Simulation summary

With DFT-r2SCAN, we obtain for Zr₂BeBN [R3̄m] a volume of 12 Å³ per atom.
Calculations on AlCr(BO3)2 [R-3] with r2SCAN+U yield a volume of 8 Å³ per atom.
With r2SCAN+rVV10, we obtain for Pt2CuSn2 [P-3m1] a volume of 18 Å³ per atom.
With DFT-r2SCAN, we obtain for ZnIn2Ga2O7 [P63mc] a volume of 12 Å³ per atom.
With DFT-HSE06, we obtain for CrF₂ [P4₂/mnm] a volume of 14 Å³ per atom. Measurements on CrF2 (P21/c) find a volume of 12.96 Å³/atom (diffraction).
Calculations on KLa₃Sc₂Ru₄As₄O₅ [P4/mmm] with DFT-r2SCAN yield a volume of 17 Å³ per atom.
Calculations on CaMnSn [P4/nmm] with DFT-r2SCAN yield a volume of 25 Å³ per atom. In the lab, it shows a volume of 25.13 Å³/atom (diffraction).
Calculations on Cs₈Zn₃BeTi₄O₁₆ [P1] with DFT-r2SCAN yield a volume of 18 Å³ per atom.